SiAs2Te4 (P42/m, No. 84) / r²SCAN+rVV10 / B_0 17 GPa
Ir6Ca4O19 (I23, No. 197) / r2SCAN / largest site-resolved magnetic moment 0.64 μ_B / magnetization 0.00 T / absolute value of the spin polarization at E_F 0.00 % / energy advantage of parallel spin alignment over the best alternative arrangement -31 meV per magnetic atom
Bi2Rh3Sc2 (P4/mmm, No. 123) / r2SCAN / net spin moment 0.00 μB/atom
Ir2Nd (Fd-3m, No. 227) / r2SCAN / B_0 200 GPa
Mg8EuSr7O16 (Pm, No. 6) / r²SCAN0 / formation energy -2.89 eV atom⁻¹
CaGe2O5 (Cmce, No. 64) / r2SCAN / mean atomic volume 10.9 Å³ per atom [measured: CaGe2O5 (P1): volume = 11.28 Å³/atom (diffraction)]
Zn2EuBa2(001) surface (I4/mmm, No. 139) / r2SCAN (remark: on (001), with the saddle 0.34 eV below the gas) / r2SCAN activation energy for N2 dissociation from the gas phase 0.00 eV
Zr2LiN3 (P-3m1, No. 164) / r2SCAN / volumetric mass density 5.39 g/cc / cohesive energy E_c 6.21 eV atom⁻¹
inverse Heusler GaCoFe2(110) surface / RPBE / E_ads(C) from RPBE 1.30 eV / E_ads(O) from RPBE -0.44 eV / ΔE_C* − ΔE_O* (RPBE) 1.74 eV
As7P (R3m, No. 160) / HSE06 / calculated band-gap energy 0.00 eV
HfCaBaO4 (Pnma, No. 62) / HSE06 / calculated smallest direct gap 5.46 eV / calculated band-gap energy (incl. SOC) 5.37 eV / volumetric mass density 6.34 g/cc / energy above the convex hull of competing phases 137 meV per atom
OsGe2 (C2/m) / r²SCAN+rVV10 / net spin moment 0.00 μB/atom
InAs2O6 (P63, No. 173), start: r²SCAN / GW (G₀W₀@r²SCAN) / calculated band-gap energy 5.21 eV
Ni16CrSi7O32 (P-43m) / r²SCAN+U (remark: the magnetic order is undecided) / largest site-resolved magnetic moment 1.70 μ_B / magnetization 0.31 T / energy advantage of parallel spin alignment over the best alternative arrangement -15 meV per magnetic atom
ZnGeO3 (C2/m, No. 12) / PBEsol / mean atomic volume 11.1 Å³ per atom
IrB6O12(0001) surface (R-3, No. 148) / r²SCAN+rVV10 / VBM depth below vacuum (semi-local functional) 7.39 eV / semilocal EA 6.39 eV